First-principles data

Compound  Space group  System  expt.  Theory  Theoretical E_g [eV]
RuW  Cmmm, no. 65  cell parameters taken from TaRu  unstrained RuW (phase not stated): band gap = 0 eV (a metal, no gap)  HSE06  0.0
MoTi  Cmmm, no. 65  -  -  HSE06  0.0
ordered Li3Sb0.5As0.5  P4/mmm, no. 123  1:1 superlattice  -  GW (G₀W₀@PBE)  1.5
LaSrNS  R3m, no. 160  -  -  PBEsol  1.5
In2GeBi2  C2/m  -  -  r2SCAN  0.0
CdZr4SiC2  P-6m2, no. 187  -  -  HSE06  0.0
In2NaCsO2  Cm, no. 8  -  -  PBEsol  0.7
Au4H4SeS3  Cm, no. 8  biaxially strained by -0.8% in the (100) plane  -  HSE06+D3(BJ)  2.3
Al2CO  P-4m2, no. 115  -  -  HSE06  2.0
IrSbP  P2_1/c, no. 14  biaxially strained by +1.5% in the (001) plane  -  HSE06  1.4
SeS  P1  -  -  PBEsol+D3+SOC  1.6
AlGaB3N5  R3m, no. 160  biaxially strained by +0.75% in the (0001) plane  -  MS0  3.1
FrCsAt2  P4/mmm  +1.6% biaxial strain in the (001) plane, other dimensions held  -  HSE06  3.5
ZnAl4As4S  R3m  -  -  AM05  1.4
Pt5Ge  P-1, no. 2  -  -  LDA  0.0
ZnHg2CdTe2S2  Cm, no. 8  -  -  LDA  0.0
Tl2MgSiTe4  I-42m, no. 121  -1.5% [100] uniaxial strain  -  r2SCAN  1.0
Zn2Cu4SiGeS8  Pm, no. 6  cell parameters taken from Cu4Cd2SiGeS8  -  HSE06  1.9
W2V2CN  I-4m2, no. 119  -  -  WC  0.0
LaLi2AgP2  P-3m1, no. 164  -  -  GW (G₀W₀@r2SCAN)  0.7
Hg2Li2RbCsSe4  Cmm2, no. 35  -  -  evGW0@PBEsol  3.4
MgSiP2  Cm, no. 8  -  MgSiP2 (I-42d): band gap = 2.2 eV  PBEsol  0.2
Heusler Co2MnSi  -  biaxially strained by +4.5% in the (110) plane  unstrained Co2MnSi (full-Heusler, Fm-3m): band gap = 0 eV (metallic, no gap)  HSE06  0.0
HgZn2Se2Te  Cm, no. 8  -  -  SCAN0  1.0
Sc2Ca3O7  I4/mmm, no. 139  -  -  PBEsol  0.0
CdZn3TeS3  Amm2  -  -  HSE06  1.0
Ir5Al4Ge  P4/mmm  +1% uniaxial strain along [110]  -  HSE06  0.0
Pd3Pt  Cmmm, no. 65  -  -  PBEsol  0.0
Sc3InAlN5  Imm2  -  -  HSE06  2.2
Cd3Zn2SSe4  Imm2, no. 44  biaxially strained by +0.75% in the (001) plane  -  HSE06  1.8
SnAg2BeTe4  I-42m, no. 121  -  -  PBEsol+D3(BJ)  0.0
Sn2In2Ag  Fmm2, no. 42  -  -  HISS  0.0